{"formula": "WOCl3", "sg": "P-421m", "xc": "an optimally tuned hybrid (PBE-based)", "tuned percentage of short-range HF exchange [%]": 26.6, "spatial spread of the Wannier orbital on which the hybrid functional is tuned [Å²]": 7.72}
{"formula": "Co4BP3", "sg": "Pm", "xc": "r2SCAN meta-GGA", "crystal density [g cm⁻³]": 6.76, "energy above the lowest-energy combination of other phases [meV atom⁻¹]": 75, "cohesive energy Ec [eV/atom]": 4.79, "total density of states (TDOS) at EF [per eV per atom]": 0.18}
{"formula": "Y4PdBr5", "sg": "C2/m", "xc": "optB86b-vdW", "remark": "the crystal is unstable", "reaction energy for loss of bromine as a solid [eV per Br atom]": 1.63}
{"formula": "MnAl2C2", "sg": "P2/c", "xc": "r2SCAN meta-GGA", "magnetization M [μ_B/atom]": 0.00}
{"formula": "alpha-aluminum fluoride", "xc": "r2SCAN meta-GGA", "cell volume per atom [Å³/atom]": 10.7, "observed": "volume 10.92 Å³/atom (diffraction)"}
{"formula": "ScZrTe2", "sg": "P63/mmc", "xc": "r2SCAN meta-GGA", "crystal density [g cm⁻³]": 6.57, "cohesive energy Ec [eV/atom]": 4.71, "total density of states (TDOS) at EF [per eV per atom]": 0.59}
{"formula": "CaCuSn", "sg": "Pnma", "case": "no spin", "xc": "GGA-PBE", "crystal density [g cm⁻³]": 5.47, "cohesive energy Ec [eV/atom]": 3.33, "total density of states (TDOS) at EF [per eV per atom]": 0.47}
{"formula": "Pt2PdSi", "sg": "Pnma", "xc": "GGA-PBE", "crystal density [g cm⁻³]": 14.50, "energy above the lowest-energy combination of other phases [meV atom⁻¹]": 11, "cohesive energy Ec [eV/atom]": 5.39, "total density of states (TDOS) at EF [per eV per atom]": 0.27}
{"formula": "CsH4F5", "sg": "Fdd2", "xc": "r2SCAN meta-GGA", "high-frequency dielectric constant": 1.78, "lowest zone-center optical phonon frequency [cm^-1]": 37, "highest Γ-point phonon frequency including LO–TO splitting [cm^-1]": 3454}
{"formula": "KGa3", "sg": "I-4m2", "xc": "r2SCAN meta-GGA", "heat of formation [eV/atom]": -0.23}
{"formula": "NbSiSeBr7", "sg": "C2", "xc": "r2SCAN+D4", "heat of formation [eV/atom]": -0.92}
{"formula": "TiNBr", "sg": "Pca21", "xc": "r2SCAN+rVV10", "crystal density [g cm⁻³]": 3.43, "energy above the lowest-energy combination of other phases [meV atom⁻¹]": 156, "cohesive energy Ec [eV/atom]": 5.22}
{"formula": "Tl2HfF6", "sg": "P-3m1", "xc": "HSE06 hybrid DFT", "magnetization M [μ_B/atom]": 0.00}
{"formula": "Tl2Pb(SeO4)2", "sg": "R-3m", "xc": "r2SCAN+rVV10", "crystal density [g cm⁻³]": 7.21, "energy above the lowest-energy combination of other phases [meV atom⁻¹]": -16, "cohesive energy Ec [eV/atom]": 3.79}
{"formula": "Cs4MnS4", "sg": "P-1", "xc": "r2SCAN meta-GGA", "crystal density [g cm⁻³]": 3.66, "energy above the lowest-energy combination of other phases [meV atom⁻¹]": 59, "cohesive energy Ec [eV/atom]": 3.17}
{"formula": "BeB2C2", "sg": "Cc", "xc": "r2SCAN meta-GGA", "heat of formation [eV/atom]": -0.14}
{"formula": "Cs3Co2F10", "sg": "Pm", "xc": "r2SCAN+U", "remark": "the magnetic order is undecided", "largest local moment [Bohr magnetons]": 1.74, "volume magnetization μ0M [T]": 0.10, "energetic preference for ferromagnetism over the lowest-lying alternative ordering [meV per magnetic atom]": 0.0}
{"formula": "Sr3Fe2O5Cl2", "sg": "I4/mmm", "xc": "r2SCAN+U", "heat of formation [eV/atom]": -2.56}
{"formula": "YAgS2", "sg": "I41md", "xc": "HSE06 hybrid DFT", "cell volume per atom [Å³/atom]": 22.1}
{"formula": "tin thiohypodiphosphate", "sg": "C2/c", "xc": "r2SCAN+rVV10", "heat of formation [eV/atom]": -0.41}
{"formula": "Nb5FeB2", "sg": "I4/mcm", "xc": "r2SCAN meta-GGA", "largest local moment [Bohr magnetons]": 2.10, "volume magnetization μ0M [T]": 0.00, "Fermi-level spin polarization magnitude [%]": 0.0, "energetic preference for ferromagnetism over the lowest-lying alternative ordering [meV per magnetic atom]": -74.1}
{"formula": "KCrP2S7", "sg": "C2", "xc": "r2SCAN meta-GGA", "crystal density [g cm⁻³]": 2.37, "energy above the lowest-energy combination of other phases [meV atom⁻¹]": -19, "cohesive energy Ec [eV/atom]": 3.61}
{"formula": "CaFe2Co3", "sg": "P6/mmm", "xc": "GGA-PBE", "crystal density [g cm⁻³]": 6.34, "energy above the lowest-energy combination of other phases [meV atom⁻¹]": 96, "cohesive energy Ec [eV/atom]": 4.41, "total density of states (TDOS) at EF [per eV per atom]": 0.81}
{"formula": "RaZrS3", "sg": "Pm-3m", "xc": "DD-RSH-CAM with spin-orbit coupling", "calculated energy by which the lowest direct gap exceeds the band gap with the DD-RSH-CAM functional [eV]": 0.31}
{"formula": "MgNiS4", "sg": "P21/c", "xc": "r2SCAN meta-GGA", "magnetization M [μ_B/atom]": 0.00}
{"formula": "C15 HfZn2", "sg": "Fd-3m", "xc": "GGA-PBE", "crystal density [g cm⁻³]": 10.35, "energy above the lowest-energy combination of other phases [meV atom⁻¹]": 15, "cohesive energy Ec [eV/atom]": 3.09, "total density of states (TDOS) at EF [per eV per atom]": 0.77}
{"formula": "delafossite cuprous ferrite", "case": "double counting: following, kelvin: 600", "xc": "PBEsol+DMFT at 600 K", "smaller of the magnetic-ion shares of the valence and conduction band edge states in DMFT, taken as 0 when no gap exists or a wide band sets it [%]": 15}
{"formula": "Zn2GaCr3O8", "sg": "R-3m", "xc": "r2SCAN meta-GGA", "magnetization M [μ_B/atom]": 0.00}
{"formula": "orthorhombic Cu2MnGeS4", "xc": "r2SCAN meta-GGA", "cell volume per atom [Å³/atom]": 19.0}
{"formula": "K2AgCrCl6", "sg": "P-3m1", "xc": "r2SCAN+U", "crystal density [g cm⁻³]": 2.72, "energy above the lowest-energy combination of other phases [meV atom⁻¹]": 15}
{"formula": "tellurium dioxide", "sg": "P21/c", "xc": "r2SCAN meta-GGA", "crystal density [g cm⁻³]": 5.19, "energy above the lowest-energy combination of other phases [meV atom⁻¹]": 39, "cohesive energy Ec [eV/atom]": 3.67, "observed": "TeO2 (P41212): density 5.9 g/cm³, cohesive energy 3.57 eV per atom (heats of formation)"}
{"formula": "CsMn2SbS", "sg": "I4mm", "xc": "r2SCAN+rVV10", "crystal density [g cm⁻³]": 4.86, "energy above the lowest-energy combination of other phases [meV atom⁻¹]": -18, "cohesive energy Ec [eV/atom]": 3.55}